Computed values

When Al2GeTe in I-42d is calculated with r2SCAN+rVV10, the atomic volume is 26.5 Å³/atom.
We ran r2SCAN on CaLaMg in P4/nmm and found that its lanthanum site moment is 0.15 Bohr magnetons and its magnesium site moment is -0.04 Bohr magnetons.
We ran r2SCAN+rVV10 on gallium(II) sulfide (GaS) in P-6m2 and found that its 4s orbital population per Ga atom (occupied states) is 1.0, its gallium 4s band centre (filled states only, valence band top at zero) is -6.97 eV, its 4p orbital population per Ga atom (occupied states) is 1.8, its 3p orbital population per S atom (occupied states) is 4.5 and its sulfur 3p band centre (filled states only, valence band top at zero) is -3.45 eV.
We ran r2SCAN on Ti19Se20 in P1 and found that its atomic volume is 18.3 Å³/atom.
We ran r2SCAN on TaFeRhPt in Pmmm and found that its imaginary part of the dielectric constant due to interband transitions at 3 eV is 24 and its imaginary part of the dielectric constant due to interband transitions at 5 eV is 9.5.
When ZrIrSi in Pnma is calculated with r2SCAN, the shear modulus μ is 120 GPa, the elastic modulus (E) is 303 GPa, the Poisson ratio (ν) is 0.27, the density ρ is 10.8 g/cm3, the B is 215 GPa and the universal anisotropy index A^U is 0.09.
We ran r2SCAN+U on Cs2LiCr3F12 in R-3m and found that its ratio of bulk modulus to shear modulus is 1.78, its longitudinal wave speed cL is 4.67 km/s, its shear-wave speed cs is 2.64 km/s, its Debye velocity is 2.94 km/s, its Debye characteristic temperature is 355 K and its theoretical minimum κL is 0.91 W/mK.
When KCuCl3 (P21/c) is measured, the volume is 24.06 Å³/atom (diffraction). We ran r2SCAN on sanguite (potassium copper trichloride) in P21/c and found that its atomic volume is 24.3 Å³/atom.